Simulation summary

Compound & Symmetry & System & Theory & Remark & Highest zone-center phonon [cm-1] & measured \\
\hline
Pb$_3$BaS$_4$ & Cmmm, No. 65 & +0.8% uniaxial strain along [010] & r2SCAN & without LO-TO splitting & 250 & - \\
CoSrF$_6$ & R$\bar{3}$m, No. 166 & - & r2SCAN & without LO-TO splitting & 585 & - \\
chalcopyrite MgSiAs2 & I-42d & -1% biaxial strain in the (110) plane & r2SCAN & without LO-TO splitting & 400 & - \\
LaBaN & P4/nmm, No. 129 & - & BLYP & without LO-TO splitting & 371 & - \\
Ga$_2$CdTi & P4/mmm, No. 123 & - & PBEsol & without LO-TO splitting & 244 & - \\
magnesium metasilicate & Ibam, No. 72 & - & r2SCAN & without LO-TO splitting & 1122 & MgSiO3 (R-3): highest zone-centre phonon = 802 cm⁻¹ (powder, 293 K, Raman spectroscopy) \\
ScGa$_2$AsS$_3$ & Cm, No. 8 & - & SevenNet-0 (machine-learned potential) & without LO-TO splitting & 371 & - \\
BiZnRb & P$\bar{6}$m2, No. 187 & - & PBEsol & without LO-TO splitting & 170 & - \\